Computed values

## wurtzite InP in P63mc
optB88-vdW results
formation enthalpy: -0.22 eV per atom
experiment: InP (F-43m): formation enthalpy -70.2 kJ/mol (give or take 0.023, from red phosphorus, at 298 K, by solution calorimetry in liquid tin)

## tetragonal ordered Si0.5Ge0.5 in I-4m2, no. 119
PBEsol results
formation enthalpy: 0.22 eV per atom

## hexagonal W5MoN6 in P-6m2, no. 187, pressurized to 20 GPa
PBE results
density of states within about 0.4 eV of the Fermi energy: 0.496 states/eV per atom

## orthorhombic P (phosphorus) in Cmce, no. 64, (010)-plane biaxial strain: +2.4%
r2SCAN+D3(BJ) results
volume per atom: 20.3 Å3/atom
experiment: unstrained P (Cmce): volume 19.03 Å³/atom (293 K, diffraction)

## ScGaB2N4 in P-42m
PET-OMat-S (machine-learned potential) results
formation enthalpy: -0.63 eV per atom

## rhombohedral WTi3C4 in R-3m, no. 166, (0001)-plane biaxial strain: -2%
GFN1-xTB (tight binding) results
strain energy: 12.58 meV/atom
avg. in-plane stress (+ = tension): -10.77 GPa

## alpha-strontium disilicide, (111)-plane biaxial strain: -3%
PBEsol results
volume per atom: 21.9 Å3/atom
experiment: unstrained SrSi2 (P4132): volume 23.26 Å³/atom (diffraction)

## Sr2Ni5Cd5 in P-6m2
SevenNet-l3i5 (machine-learned potential) results
min. optical phonon freq. at Γ (imag. as negative): 32.18 1/cm